We ran vdW-DF3-opt1 on Pd8Li (I4/mmm) and found that its N(E) within ~0.2 eV of EF is 1.301 states/eV per atom.
We ran MACE-MPA-0 (machine-learned potential) on AlGaSb2O8 (Cm) and found that its VRH shear modulus G is 64.32 GPa, its Young's modulus E in the Hill approximation is 169.6 GPa, its Poisson's ratio (Hill) is 0.318, its longitudinal sound speed in the polycrystalline material is 6.818 km/s, its shear sound speed (polycrystalline) is 3.520 km/s and its elastic Debye temperature θD is 505.8 K.
We ran rev-vdW-DF2 on Bi4Sc4Se8TeS3 (Pm) and found that its average distance from the Sc site to its first coordination shell is 2.718 Å.
We ran r2SCAN on Ni2AuIn (F-43m) and found that its calculated density is 12.11 g/cm^3, its mean nearest-neighbor separation is 2.673 Å, its unit-cell edge length a is 6.174 Å and its ⟨dNN⟩ (In site, 8-fold coordination) is 2.673 Å.
When SrIr2B2 (Fddd) (+4.5% biaxial strain in the (001) plane) is calculated with HSEsol, the N(E) within ~0.2 eV of EF is 0.131 states/eV per atom.
We ran r2SCAN on MgPb3S4 (C2/m) (+2% biaxial strain in the (001) plane) and found that its direction-averaged hole mass mh (harmonic mean) is 0.276 mₑ, its energy difference ΔE with respect to the unstrained lattice is 5.889 meV per atom and its average in-plane stress (tensile positive) is 1.912 GPa.
We ran WC on Sc5RhAu4 (P4/mmm) and found that its N(E) within ~0.2 eV of EF is 0.749 states/eV per atom.
When TiNbMo2N4 (P-3m1) is calculated with MACE-MPA-0 (machine-learned potential), the lowest zone-center optical phonon frequency (negative if imaginary) is 42.71 cm⁻¹.
When PdF3 (R-3c) (+2.4% biaxial strain in the (10-10) plane) is calculated with PBEsol, the volume is 13.4 Å^3/atom. Experiment gives unstrained PdF3 (R-3c) a volume of 12.78 Å³/atom (diffraction).
When FeZn7 (Fm-3m) is calculated with PBEsol, the volume is 13.3 Å^3/atom.
We ran PBEsol on ZnMn2CrO6 (R3) (remark: doubtful: the average over energy may be far from the value at the Fermi level itself, and can even change the other way) and found that its N(E) within ~0.2 eV of EF is 0.269 states/eV per atom and its spin polarization near EF is 92.52 %.
When CaYFe2O5 (P4/mmm) is calculated with HSE06, the volume is 12.1 Å^3/atom.
When SrMg2Au2Si2 (R-3m) is calculated with r2SCAN, the E_f is -0.55 eV atom⁻¹.
We ran rev-vdW-DF2 on B2PN (Amm2) and found that its median optical excitation energy is 3.362 eV.
When CaYZn2Ga2 (P-3m1) is calculated with HSE06, the N(E) within ~0.2 eV of EF is 0.319 states/eV per atom.
We ran HSE06 on Hf3ZrO8 (Cm) and found that its calculated density is 10.66 g/cm^3, its mean nearest-neighbor separation is 2.125 Å, its unit-cell edge length a is 11.03 Å, its lattice parameter b is 6.614 Å, its length of lattice vector c is 8.480 Å and its conventional unit cell angle β is 130.5 °.